Computed values

According to vdW-DF3-opt2, Ca<sub>10</sub>Ge<sub>16</sub>B<sub>6</sub>O<sub>51</sub> (Pba2, no. 32) has a formation enthalpy of -2.40 eV/atom.
According to vdW-DF3-opt2, MoSi2-type Hf2Cu (I4/mmm) has a formation enthalpy of -0.17 eV/atom.
In experiments on WCl6 (R-3), the formation enthalpy is -602.5 kJ/mol (298 K). At the r2SCAN+D3 level, WCl<sub>6</sub> (R-3, no. 148) shows a formation enthalpy of -1.11 eV/atom.
At the PBE0 level, Sr<sub>2</sub>Co<sub>2</sub>O<sub>5</sub> (Ima2, no. 46) shows a computed VBM–CBM gap of 3.45 eV.
In the lab, PbCO3 (Pnma) shows a band gap of 4.4 eV. According to PBE0, aragonite-type PbCO<sub>3</sub> has a computed VBM–CBM gap of 5.62 eV.
In the lab, CeNiC2 (Amm2) shows a = 3.876, b = 4.548, c = 6.161 Å (orthorhombic CeNiC2 type, 300 K, neutron powder diffraction, on the paper's own axes). According to BEEF-vdW, CeNiC<sub>2</sub> (Amm2, no. 38) has a length of lattice vector a of 3.868 Å, a lattice parameter b of 4.561 Å and a lattice parameter c of 6.125 Å.
In the lab, FeGdO3 (Pnma) shows a bulk modulus of 182.9 GPa (orthorhombic perovskite, single crystal, high-pressure single-crystal X-ray diffraction). According to revPBE+D3, orthorhombic FeGdO3 has a bulk modulus of 169 GPa.
Experiment gives HoRh (Pm-3m) a = 3.377 Å (CsCl type, 298 K). At the HSE06+D3 level, B2 HoRh shows a length of lattice vector a of 3.324 Å.
At the PBEsol with ACBN0's U's level, Bi<sub>2</sub>CdS<sub>4</sub> (C2/m, no. 12) (structure relaxed with r2SCAN+rVV10) shows a computed VBM–CBM gap of 2.04 eV.
According to SCAN, KCu<sub>4</sub>AsS<sub>4</sub> (P2<sub>1</sub>, no. 4) has a formation enthalpy of -0.47 eV/atom.
Experiment gives Ta4AlC3 (P63/mmc) a volume of 12.64 Å³/atom (293 K, diffraction). According to LAK, Ta4AlC3 (P63/mmc) has an atomic volume of 12.9 Å^3/atom.
Experimentally, BeTe (F-43m) has a bulk modulus of 66.8 GPa (zinc blende (B3), powder, 300 K). At the BLYP level, BeTe (F-43m, no. 216) shows a bulk modulus of 51 GPa.
In the lab, EuAuSb (P63/mmc) shows a saturation moment per atom of 2.28 μB (single crystal, in a saturating field, along c, Isothermal magnetization at 2 K). At the r2SCAN+D4 level, EuAuSb (P6<sub>3</sub>/mmc, no. 194) shows a magnetic moment per atom of 2.33 μB/atom.
At the PBE+D3 level, NbCo<sub>3</sub> (P6<sub>3</sub>mc, no. 186) shows a length of lattice vector a of 4.660 Å and a lattice parameter c of 15.268 Å.
Measurements on Zr2Ni (I4/mcm) find a longitudinal speed of sound of 4.3 km/s (tetragonal CuAl2-type, 300 K, ultrasonic sound velocity), a transverse speed of sound of 1.801 km/s (tetragonal CuAl2-type, 300 K, ultrasonic sound velocity) and a Debye temperature of 198 K (single crystal, from elastic constants, pulse-echo-overlap elastic constants at 4.2 K). At the vdW-DF3-opt2 level, C16 Zr2Ni (I4/mcm) shows a longitudinal sound speed c<sub>l</sub> of 4.59 km s⁻¹, a shear-wave speed of 1.72 km s⁻¹ and a Debye temperature (Θ<sub>D</sub>) of 218 K.
Experiment gives ZrS2 (P-3m1) a refractive index of 3.14 (in the basal plane). At the DFT-r2SCAN level, 1T-ZrS<sub>2</sub> (P-3m1, no. 164) (remark: of the electrons alone, at long wavelengths) shows a refractive index n of 2.74 and an optical anisotropy Δn of 0.927.
As measured, FeCO3 (R-3c) has a volume of 9.75 Å³/atom (diffraction). At the DFT-r2SCAN level, siderite (FeCO3) (R-3c) shows an atomic volume of 9.7 Å^3/atom.
According to DFT-r2SCAN, Ti<sub>2</sub>AlC MAX phase has a cohesive energy of 5.94 eV/atom.
Experimentally, Cs2AgBiCl6 (Fm-3m) has a C44 of 8.6 GPa (give or take 1, at 293 K, by Brillouin light scattering, on a single crystal). At the PBE+D3 level, cubic Cs<sub>2</sub>AgBiCl<sub>6</sub> shows a stiffness matrix element C33 of 43.6 GPa, a stiffness matrix element C44 of 8.1 GPa and a stiffness matrix element C66 of 8.1 GPa.
In experiments on BaZrO3 (Pm-3m), the volume is 14.73 Å³/atom (diffraction). According to rev-vdW-DF2, cubic BaZrO<sub>3</sub> has an atomic volume of 14.9 Å^3/atom.
Experimentally, RhSi (P21/c) has a volume of 13.04 Å³/atom (diffraction). At the vdW-DF-cx level, RhSi (P2<sub>1</sub>/c, no. 14) shows an atomic volume of 13.1 Å^3/atom.
Experiment gives Na2MoO4 (Fd-3m) an optical gap of 4.57 eV (absorption edge from [F(R)hv]^2 plot, UV-Vis diffuse reflectance). At the r2SCANh level, Na<sub>2</sub>MoO<sub>4</sub> (Fd-3m, no. 227) shows a computed smallest valence-to-conduction band separation at the same k-point of 5.83 eV.
Experiment gives Cs2KMnF6 (Fm-3m) a = 9.067 Å (single crystal, single-crystal X-ray diffraction). At the DFT-PBEsol level, Cs2KMnF6 (Fm-3m) shows a length of lattice vector a of 8.992 Å.
In experiments on FeF2 (P42/mnm), the C11 is 126.5 GPa (1.5 K), the C12 is 98.72 GPa (1.5 K) and the C13 is 93.04 GPa (1.5 K). At the BEEF-vdW level, rutile FeF<sub>2</sub> shows an isotropic shear modulus of 31.6 GPa, an aggregate Young's modulus of 84.7 GPa, a Poisson's ratio (polycrystalline average) of 0.339, a stiffness matrix element C11 of 108 GPa, a stiffness matrix element C12 of 78.0 GPa and a stiffness matrix element C13 of 70.5 GPa.